monoclinic Cd2HgS2Se [Cm] by PBEsol (remark: doubtful: it relaxed to a cell whose proportions differ from the given one's by over 8%) → V/N 26.0 Å^3/atom
hexagonal ScAgSn [P6_3mc] by r²SCAN+SOC → V/N 21.5 Å^3/atom; vs measured: ScAgSn (P-62m): volume 20.94 Å³/atom (293 K, diffraction)
Cd2Zn2S3Se [Cmm2], +2.4% uniaxial strain along [010] by r2SCAN → V/N 23.3 Å^3/atom
tetragonal CaZr2Pt2 [I4/mmm] by PET-OMat-S (machine-learned potential) → V/N 23.4 Å^3/atom
trigonal K2ThBr6 [P-31m] by r²SCAN+D3(BJ) → V/N 39.8 Å^3/atom
HfSnSe3Te [P3m1] by optB88-vdW → V/N 28.2 Å^3/atom
MoN2 [P-6m2] by PET-MAD-S 1.6 (machine-learned potential) → V/N 9.3 Å^3/atom
D019 TiAl3 by EAM (force field) → V/N 17.3 Å^3/atom